| compound | space group | case | method | calculated band gap [eV] | expt. |
|---|---|---|---|---|---|
| β-Si3N4 | P63/m | +3.38% shear strain between [0001] and [11-20] | HSE06 | 5.79 | unstrained Si3N4 (amorphous): band gap = 5.0 eV (approximate value) |
| Sc₆As₂PS₃ | No. 12 | - | r2SCAN+SOC | 0.00 | - |
| Cs₂Zn₂AsSb | No. 187 | - | PBE0 | 1.02 | - |
| KBiSTe | No. 160 | - | HSE06 | 2.01 | - |
| cyclohexaselenium (selenium) | - | at a pressure of 2 GPa | LDA | 0.44 | Se (rhombohedral (Se6 rings), R-3) at ambient pressure: band gap = 1.9 eV |
| SrSnS₃ | No. 167 | using the BaSnS₃ cell parameters | PBEsol | 0.37 | - |
| PdCd₂Ga | No. 69 | - | HISS | 0.00 | - |
| Er₂PdAg | No. 123 | - | PBEsol | 0.00 | - |
| tin(IV) sulfide | No. 227 | - | HSE06 | 2.15 | SnS2 (hexagonal, P-3m1): band gap = 2.3 eV |
| Sn5SSe3Te | I4mm | on the lattice of Pb5SSe3Te | HISS | 0.53 | - |
| Hf₂WGa₃ | No. 166 | using the Hf₂WAl₃ cell parameters | HSE06 | 0.00 | - |
| zirconium molybdate | No. 15 | +2% [100] uniaxial strain | evGW@r2SCAN | 5.18 | - |
| HfTaNbC₃ | No. 44 | - | HSE06 | 0.00 | - |
| magnesium sulphide | No. 160 | - | PBEsol | 3.31 | - |
| wurtz-stannite Ag₂CdSiS₄ | - | -1.2% biaxial strain parallel to (010) | HSE06 | 2.25 | unstrained Ag2CdSiS4 (Pmn21): band gap = 2.56 eV (powder, diffuse reflectance) |
| Ga₅Al₂SbAs₆ | No. 160 | +2% [112̄0] uniaxial strain | PBEsol | 0.00 | - |
| CdInGaSe2Te2 | C2 | - | LDA | 0.79 | - |
| Sr₂Mg₂HfScAu₄ | No. 21 | - | PBEsol | 0.00 | - |
| AuCuGa₂Te₄ | No. 121 | - | HISS | 0.70 | - |
| Ba₄SrAu₂S₇O | No. 8 | +3% biaxial strain parallel to (100) | r²SCAN | 0.48 | - |
| Al₃GaC₂O₂ | No. 42 | - | HISS | 2.53 | - |
| CuBS₂ | No. 122 | +3% [001] uniaxial strain | DD-RSH-CAM | 3.31 | CuBS2 (I-42d): optical gap = 3.61 eV (at an unstated temperature, by diffuse reflectance, on a powder) |
| Ta₃Mn₃Ir₃Al₂Tl | No. 44 | -2.25% (001) biaxial strain, out-of-plane dimension fixed | r²SCAN | 0.36 | - |
| Na2TeBr3Cl3 | Cm | - | r²SCAN | 2.45 | - |
| Y₄NbV₃Si₄ | No. 121 | - | BEEF-vdW | 0.00 | - |
| VGe₂I₆ | No. 12 | - | LC-ωPBE | 6.31 | - |
| BaHfAs₂O₈ | No. 12 | - | HSE06 | 6.06 | - |
| IrRhPt₄Al₄ | No. 12 | - | r2SCAN+rVV10 | 0.00 | - |
| InGa₄BP₆ | No. 156 | - | HSE06 | 0.97 | - |
| Sr₆AlFeO₂ | No. 225 | uniaxially strained by -1.5% along [111], zero transverse strain | optB88-vdW+U | 0.00 | - |
| AgBeAs | No. 194 | - | r2SCAN0 | 1.38 | - |
| CaAg₂SiS₄ | No. 23 | - | LDA | 0.25 | - |